Compound & Space group & System & observed & Method & Remark & Result \\
\hline
Sr3ZnO4 & R-3c & - & - & Boltzmann equation in r2SCAN & - & off-diagonal share of the lattice thermal conductivity at 300 K from r2SCAN Boltzmann transport 17.41 %; ratio of κ$_{L}$ in the most conductive direction to that in the least conductive at 300 K (Boltzmann transport, r²SCAN) 1.07; κ$_{lat}$ along the lowest-conductivity axis (T = 300 K, r²SCAN) 2.85 W/m·K; mean relative phonon linewidth at 300 K (BTE, r2SCAN) 3.66 %; Tr(κ$_{L}$)/3 at 300 K from DFT (r2SCAN) and the Boltzmann transport equation 2.92 W/m·K \\
In2SbAs & I-42d & - & - & r2SCAN & - & electronic part of the relative permittivity at the r²SCAN level 13.70 \\
Ni$_{3}$RhSi$_{4}$ & Pm & (111) slab, spin-restricted & - & r2SCAN & - & surface formation energy 1.91 J/m² \\
sillenite-type Bi$_{12}$SiO$_{20}$ & - & - & highest zone-centre phonon 822 cm⁻¹ (90 K, infrared reflectivity) & HSE06 & without LO-TO splitting & highest optical phonon frequency at Γ 838 cm^-1 \\